Computed values

cubic Y3MgC in #221 | r2SCAN-L | volume 24.5 Å³/atom
monoclinic SnAu2SrBa in #5 | BEEF-vdW | volume 30.7 Å³/atom
rock-salt cadmium(II) sulfide, -1% biaxial strain parallel to (110) | HSE06 hybrid DFT | lowest optical phonon at the zone centre (negative if imaginary) 125.8 cm⁻¹
tetragonal Cu2CaP in #119 | r2SCAN meta-GGA | density of states within about 0.2 eV of the Fermi level 0.465 states/eV per atom | mean Fermi velocity 4.063 10⁵ m/s | shear modulus (Hill average) 24.04 GPa | Young's modulus (Hill average) 65.62 GPa | Drude plasma energy (mean over directions) 3.695 eV | resistivity times mean free path, ρλ (mean over directions) 16.64 10⁻¹⁶ Ω m²
monoclinic MoZr5 in #12, +1.2% biaxial strain parallel to (001) | HSE06 hybrid DFT | density of states within about 0.2 eV of the Fermi level 0.941 states/eV per atom | energy relative to the unstrained cell 3.606 meV/atom | mean in-plane stress, positive in tension 2.097 GPa
tetragonal SnZnNa2Te4 in #82 | DFT (PBEsol) | elastic constant C13 18.98 GPa | elastic constant C33 16.00 GPa | elastic constant C44 9.33 GPa | Poisson's ratio (Hill average) 0.390 | longitudinal speed of sound in a polycrystal 2.402 km/s | transverse speed of sound in a polycrystal 1.020 km/s
rhombohedral PtSe in #160, +3% biaxial strain parallel to (0001) | DFT (PBEsol) (remark: without LO-TO splitting) | top optical phonon 217 cm-1
cubic Al7Ni in #225 | r2SCAN meta-GGA | volume 14.8 Å³/atom
tetragonal RuIrW2 in #139 | HSE06 hybrid DFT | lowest optical phonon at the zone centre (negative if imaginary) 129.6 cm⁻¹
tetragonal GaBP2 in #115 | DFT (PBEsol) | shear modulus (Hill average) 83.84 GPa | Young's modulus (Hill average) 203.3 GPa | elastic constant C11 235.2 GPa | elastic constant C12 35.59 GPa | elastic constant C13 73.30 GPa
Rh2PtIn in I4/mmm | HISS+SOC | density of states within about 0.2 eV of the Fermi level 0.826 states/eV per atom | mean Fermi velocity 3.040 10⁵ m/s
orthorhombic ZnCuPt2 in #65 | DFT-LDA | calculated band gap 0.00 eV
CaGe in Cmcm, +3% biaxial strain in the (001) plane, other dimensions held | r2SCAN meta-GGA (remark: without LO-TO splitting) | top optical phonon 208 cm-1
orthorhombic InIr2Y2 in #71, +1.5% biaxial strain parallel to (100) | MS-PBEl | volume 21.8 Å³/atom
Hf3VCN3 in I4mm | r2SCAN meta-GGA (remark: not the ground state) | volume 11.4 Å³/atom
monoclinic Sn3TiSe8 in #10 | HSE06+D3(BJ) | volume 23.7 Å³/atom
rhombohedral magnesium silicofluoride in #148 | SevenNet-0 (machine-learned potential) (remark: without LO-TO splitting) | top optical phonon 695 cm-1
trigonal Nb2SrBa3O9 in #164, [11-20] axis strained uniaxially by +1% | r2SCAN meta-GGA | volume 15.7 Å³/atom; vs measured: unstrained Nb2SrBa3O9 (P63/mmc): volume = 16.33 Å³/atom (diffraction)
rhombohedral potassium bisulfide in #160 | SevenNet-0 (machine-learned potential) | volume 24.1 Å³/atom
tetragonal potassium azide in #123 | PET-OMat-S (machine-learned potential) | energy of formation -0.23 eV/atom; vs measured: KN3 (I4/mcm): formation enthalpy = -0.00358 eV/atom
YRuPO in P4/nmm | SevenNet-l3i5 (machine-learned potential) | elastic constant C44 20.84 GPa | Poisson's ratio (Hill average) 0.344 | longitudinal speed of sound in a polycrystal 5.422 km/s | transverse speed of sound in a polycrystal 2.647 km/s | elastic Debye temperature 350.9 K
cubic InMgSrRb in #216 | r2SCAN meta-GGA | density 3.342 g/cm³ | mean distance to the nearest neighbour 3.693 Å | lattice constant a 8.529 Å | mean distance from the Rb site to its 8 nearest neighbours 3.693 Å
monoclinic NiCo2Ru2 in #10, -3% biaxial strain parallel to (001) | HSE06 hybrid DFT | net moment 1.28 μB/atom
tetragonal V2PtSi2 in #127 | HSEsol+SOC | calculated band gap 0.00 eV